Computed values

According to r2SCAN+D3(BJ)-ATM, Cs₂Rb₂OIBr [I4mm, #107] has a cell volume per atom of 40.4 Å3/atom.
According to r2SCAN+D3(BJ), As$_{4}$Se$_{3}$Te$_{3}$ [Cm] ((100) in-plane biaxial strain of -2%) (remark: without LO-TO splitting) has a top zone-centre optical mode of 241 cm⁻¹.
According to HSE06 hybrid DFT, TaSc$_{2}$Ru$_{3}$ [P4/mmm] (keeping the TaTi$_{2}$Ru$_{3}$ lattice) has a calculated energy band gap of 0.00 eV.
At the HSE06 hybrid DFT level, Ga3AlN2P2 [P3m1] (remark: doubtful: differences from other cells or methods may come from unequal k-meshes, smearings or other settings) shows a softest optical mode frequency at q = 0 (negative if unstable) of 68.96 cm⁻¹.
At the HSE06 hybrid DFT level, RhNiCu$_{2}$ [Fm$\bar{3}$m] (remark: doubtful: it includes the strain energy of another functional's geometry) shows an E$_{form}$ of 0.09 eV atom⁻¹.
At the DD-RSH-CAM level, MgZnO2 [R3m] (-3% uniaxial strain along [11-20]) shows a calculated energy band gap of 4.95 eV. Experimentally, Mg0.5Zn0.5O (alloy) has a band gap of 4.5 eV (film).
At the HSE06 hybrid DFT level, CdZnAl$_{3}$InO$_{8}$ [Cm] shows a mass density of 5.482 g/cm³, an average distance from each atom to its closest neighbor of 1.897 Å, a unit-cell edge length a of 10.34 Å, a b lattice parameter of 5.932 Å, a c of 6.019 Å and a lattice angle β of the conventional cell of 124.6 deg.
According to r2SCAN meta-GGA, AgSbS [C2/m] (at 1.5 GPa) (remark: without LO-TO splitting) has a top zone-centre optical mode of 295 cm⁻¹.
At the DFT (PBEsol) level, LaCaPtAl [R3m] shows an elastic constant C$_{33}$ of 15.88 GPa, an elastic constant C$_{44}$ of 7.12 GPa, an intraband plasma frequency ω$_{p}$ (isotropic average) of 2.516 eV, a basal-plane Drude plasma energy ħω_p of 2.790 eV, a c-axis unscreened plasma energy of 1.851 eV and an orientationally averaged ρλ figure of merit of 18.68 10⁻¹⁶ Ω m².
According to PBEsol+SOC, LaAuZn$_{2}$Si [Imm2] (keeping the LaAuZn$_{2}$Ge lattice) has a mean density of states in a window of roughly ±0.2 eV centred on E$_{F}$ of 0.368 states/eV per atom.
At the r2SCAN+rVV10 level, CdSiBr$_{6}$ [R$\bar{3}$] shows an E$_{form}$ of -0.95 eV atom⁻¹.
According to MS2, LaTa2Ir2 [I4/mmm] has an E$_{form}$ of -0.52 eV atom⁻¹.
At the rVV10 level, Sn$_{3}$S$_{2}$Se$_{4}$ [P$\bar{3}$m1] shows a calculated direct gap E$_{g}$,dir of 0.512 eV.
At the DFT-LDA level, BaCaCuGe [R3m] (remark: doubtful: it includes the strain energy of another functional's geometry) shows an E$_{form}$ of -0.36 eV atom⁻¹.
According to r2SCAN meta-GGA, HgPbF$_{6}$ [R$\bar{3}$] (keeping the HgSnF$_{6}$ lattice) (remark: without LO-TO splitting) has a top zone-centre optical mode of 525 cm⁻¹.
According to DFT (PBEsol), FrCsPb$_{2}$F$_{6}$ [Fm$\bar{3}$m] ((111) in-plane biaxial strain of -1.6%) has a strain energy of 1.725 meV/atom and a mean in-plane stress (negative in compression) of -0.752 GPa.
According to WC, Ti4Co3Cu [Pmmm] has a mean density of states in a window of roughly ±0.2 eV centred on E$_{F}$ of 1.048 states/eV per atom and a spin polarization P close to the Fermi level of 23.31 %.
According to r2SCAN meta-GGA, hexagonal MgB$_{2}$ has a unit-cell edge length a of 3.065 Å, a c of 3.512 Å, a mass density of 2.670 g/cm³ and an average distance from each atom to its closest neighbor of 2.010 Å. When it is measured, a = 3.083, c = 3.52 Å (polycrystal, from 98% crystalline boron) and the density is 2.57 g/cm³.
According to r2SCAN meta-GGA, Sc$_{3}$In$_{2}$YN$_{6}$ [P$\bar{3}$m1] (remark: without LO-TO splitting) has a top zone-centre optical mode of 634 cm⁻¹.
According to DFT (PBEsol), ScSbO$_{4}$ [Cmmm] (ε_[010] = -0.8%, uniaxial) has a strain energy of 0.807 meV/atom and a stress along the uniaxial loading direction (positive for tension) of -2.366 GPa.
At the DFT (PBEsol) level, LaCoPoO$_{6}$ [P312] ((0001) in-plane biaxial strain of +4.5%) (remark: doubtful) shows a total (electronic + ionic) dielectric constant of 23.6.
According to SevenNet-0 (machine-learned potential), HfPdAl2 [P4/mmm] has an isotropic shear modulus μ (Hill approximation) of 46.02 GPa, a VRH Young's modulus of 123.7 GPa, an elastic constant C$_{11}$ of 171.0 GPa, an elastic constant C$_{12}$ of 109.0 GPa, an elastic constant C$_{13}$ of 114.4 GPa and an elastic constant C$_{33}$ of 169.7 GPa.
According to DFT (PBEsol), Cd$_{2}$MnTe$_{3}$ [P6$_{3}$mc] (remark: not the ground state) has a magnetic moment of 0.83 μB per atom.
At the PET-MAD-S 1.6 (machine-learned potential) level, CoAsS [P2$_{1}$3] shows a cell volume per atom of 14.4 Å3/atom. When CoAsS (Pca21) is measured, the volume is 14.51 Å³/atom (diffraction).
At the vdW-DF-cx level, SnPb$_{5}$SiC [I$\bar{4}$] shows a cell volume per atom of 31.8 Å3/atom.
At the DFT (PBEsol) level, CuAgGa$_{2}$Se$_{2}$Te$_{2}$ [P1] (keeping the CuAgAl$_{2}$Se$_{2}$Te$_{2}$ lattice) (remark: without LO-TO splitting) shows a top zone-centre optical mode of 234 cm⁻¹.
According to PET-OMAD-S (machine-learned potential), Ti$_{2}$ZnGe$_{3}$ [Amm2] ((100) in-plane biaxial strain of -1%) has a softest optical mode frequency at q = 0 (negative if unstable) of 89.56 cm⁻¹.
At the DFT (PBEsol) level, LaBiAl2O6 [R3] (+3% biaxial strain in the (0001) plane) shows a softest optical mode frequency at q = 0 (negative if unstable) of 78.50 cm⁻¹, an average high-frequency dielectric constant of 5.568, a polarization-averaged long-wavelength refractive index of 2.360 and a linear birefringence (e-ray index minus o-ray index) of -0.035.
According to DFT-LDA, TiSi$_{3}$C$_{4}$ [Pmm2] ((001) in-plane biaxial strain of +1%) has a strain energy of 2.278 meV/atom and a mean in-plane stress (negative in compression) of 3.382 GPa.
According to HSE06 hybrid DFT, MnGaSn [I4mm] ((001) in-plane biaxial strain of +1%) has a mean density of states in a window of roughly ±0.4 eV centred on E$_{F}$ of 0.397 states/eV per atom, a largest single-site spin moment (m$_{max}$) of 4.469 Bohr magnetons, a strain energy of 1.430 meV/atom and a mean in-plane stress (negative in compression) of 0.984 GPa.
According to PBEsol+D3(BJ), Bi$_{2}$O$_{2}$Se [Immm] has a harmonic mean of the directional hole effective masses of 0.723 m0. Measurements on Bi2O2Se (I4/mmm) find a hole mass of 2.41 m_e (single crystal, longitudinal, ARPES).
At the PET-OMat-S (machine-learned potential) level, LiVTe2 [P63/mmc] shows an elastic constant C$_{44}$ of 27.98 GPa, an isotropic Poisson ratio (VRH) of 0.239, an aggregate compressional wave velocity V$_{P}$ of 3.540 km/s, a transverse sound velocity v$_{t}$ of the polycrystalline aggregate of 2.073 km/s and a Debye temperature derived from elastic moduli of 245.5 K.